Computed values

In experiments on TbSe (Fm-3m), the volume is 23.65 Å³/atom (diffraction). NaCl-type terbium monoselenide was studied in MACE-MPA-0 (machine-learned potential), where its cell volume per atom equals 24.2 Å^3/atom.

Fe_Ni (site 1 of 3) in tetragonal RuNi₆Al₇ (P4/mmm, no. 123) (x_Fe = 16.7%) was studied in GGA-PBE, where its unit-cell parameter a equals 2.950 Å, its cell parameter along the c axis equals 19.78 Å, its average bond length at the dopant site (14 nearest neighbors) equals 2.664 Å and its relative change in volume per atom equals -0.447 %.

As measured, the (110) surface of GaP (F-43m) has a surface energy of 1.9 J/m² (zinc-blende, (110) face). Within vdW-DF-C09, the (110) surface of GaP (gallium phosphide) (d_slab = 17.3 Å) (remark: doubtful: it includes the strain energy of another functional's geometry) is found to have an E_surf of 1.04 J/m².

Within GGA-PBEsol, tetragonal tin monophosphide is found to have a formation energy per atom of -0.07 eV/atom.

A 2D form of trigonal HfSSe (P3m1, no. 156) (5-layer) was studied in PBE+D3(BJ), where its electron affinity (EA) equals 5.11 eV.

Within GGA-PBE, Sn4Ge8Se3STe8 (P3m1) is found to have a CBM effective mass of 0.31 mₑ.

Within GGA-PBEsol, monoclinic GeSiO₄ (P2₁/c, no. 14) is found to have a unit-cell parameter a of 5.118 Å, a b-axis lattice constant of 4.320 Å and a cell parameter along the c axis of 5.117 Å.

Within r²SCAN, the (110) surface of tetragonal NiCuAl₂ (P4/mmm, no. 123) (d_slab = 10.2 Å) is found to have a near-Fermi-level density of states (DOS, window half-width ≈ 0.2 eV) of 0.330 states/eV per atom.

Within r²SCAN, the (100) surface of rutile-type ZrO2 (P42/mnm) (4.9 Å film) is found to have an ionization potential (IP) of 7.92 eV.

A 2D form of α-molybdenum trichloride (2-layer) was studied in HSE06@PBE, where its ionization potential (IP) equals 5.92 eV.

Within GGA-PBEsol, trigonal Hg₂SSe (P3m1, no. 156) is found to have a cell volume per atom of 27.3 Å^3/atom.

Within revPBE, cubic Ta (tantalum) (Im-3m, no. 229) is found to have a near-Fermi-level density of states (DOS, window half-width ≈ 0.4 eV) of 1.300 states/eV per atom.

Within GGA-PBE, hexagonal KNbS₂ (P6₃/mmc, no. 194) (remark: doubtful: it includes the strain energy of another functional's geometry) is found to have a formation energy per atom of -1.30 eV/atom.

Within DFT-LDA, the (100) surface of tetragonal TaSiAs (P4/nmm, no. 129) (d_slab = 5.2 Å) is found to have a computed electronic band gap of 0.00 eV.

The (10-11) surface of rhombohedral GeSb₂Te₄ (GST124) (R-3m, no. 166) (d_slab = 3.7 Å) was studied in GGA-PBEsol, where its E_vac − EF equals 4.90 eV.

A neutral Si interstitial in WSiC2 (P63mc) (32-atom cell) was studied in SCAN, where its near-Fermi-level density of states (DOS, window half-width ≈ 0.4 eV) equals 0.332 states/eV per atom.

CdMgTe2 (P3m1) was studied in SevenNet-l3i5 (machine-learned potential), where its cell volume per atom equals 35.5 Å^3/atom.

In the lab, InAs (F-43m) shows a surface energy of 0.43 J/m² (single crystal, (110) face, indentation). The (11-20) surface of wurtzite indium arsenide (d_slab = 6.4 Å) was studied in PET-OMAD-S (machine-learned potential), where its E_surf equals 0.50 J/m².

S_N (next to 3 Ge) in tetragonal Ge₅SiN₈ (I-4, no. 82) (x_S = 12.5%) was studied in GGA-PBEsol, where its unit-cell parameter a equals 7.059 Å, its cell parameter along the c axis equals 6.773 Å, its average bond length at the dopant site (3 nearest neighbors) equals 2.226 Å and its relative change in volume per atom equals 9.462 %.

Within HSE06@PBE, monoclinic GaAlAs₂ (Cm, no. 8) is found to have a computed largest spacing between adjacent energy levels near the Fermi level of 1.686 eV and a computed E_gap (HOMO-LUMO) of 1.686 eV.

Within GGA-PBEsol, Hf3SiO8 (Immm) is found to have a formation energy per atom of -3.33 eV/atom.

Within DFT-LDA, a (0001)-oriented slab of NbSi₂ (niobium disilicide) (~13 Å thick, outermost Nb replaced by Ta) is found to have a near-Fermi-level density of states (DOS, window half-width ≈ 0.2 eV) of 0.681 states/eV per atom.

A (111) film of SrF2 (about 10 Å thick, with H for the outermost F) was studied in r²SCAN, where its electron affinity (EA) equals 0.92 eV.

tetragonal CsRb₅O₂Br₂ (I4/mmm, no. 139) was studied in GGA-PBE (remark: doubtful: the cell and its end members may not have kept one structure), where its Rb₃OBr–Cs₃OBr mixing energy (Pm-3m endmembers as reference) equals 1.464 meV per atom.

Sn_Ga in orthorhombic Li₂GaAlO₄ (C222₁, no. 20) (1-in-4 replacement) was studied in GGA-PBEsol, where its computed largest spacing between adjacent energy levels near the Fermi level equals 2.552 eV and its computed E_gap (HOMO-LUMO) equals 0.000 eV.

Within rev-vdW-DF2, the (110) surface of orthorhombic MoB₄ (molybdenum tetraboride) (Immm, no. 71) (d_slab = 5.1 Å) is found to have a near-Fermi-level density of states (DOS, window half-width ≈ 0.2 eV) of 0.394 states/eV per atom.

Within r2SCAN+D3(BJ)-ATM, a neutral Sc vacancy (site 1 of 2) in GaSc3O6 (R-3) (40-atom cell) is found to have a net spin magnetization integrated over the cell of 3 μ_B and a maximum local spin moment of 0.314 μ_B.

A 2D form of P-gold(I) bromide (3-layer) was studied in r2SCAN+D3(BJ), where its electron affinity (EA) equals 3.53 eV.

Within PBE+D3(BJ), a sheet of SnGe3C4 is found to have an electron affinity (EA) of 2.81 eV.

Within r²SCAN, Cl_Te in tetragonal ThGeTe (I4/mmm, no. 139) (1-in-10 replacement) (remark: doubtful) is found to have a near-Fermi-level density of states (DOS, window half-width ≈ 0.4 eV) of 0.232 states/eV per atom.

rhombohedral CdZnSeTe (R3m, no. 160) was studied in PBE0+D3(BJ)-ATM, where its computed electronic band gap equals 1.55 eV.

Within GGA-PBE, Nb_Ta in orthorhombic Mg₂ScTa (Pmm2, no. 25) (x_Nb = 12.5%) is found to have a near-Fermi-level density of states (DOS, window half-width ≈ 0.4 eV) of 0.912 states/eV per atom.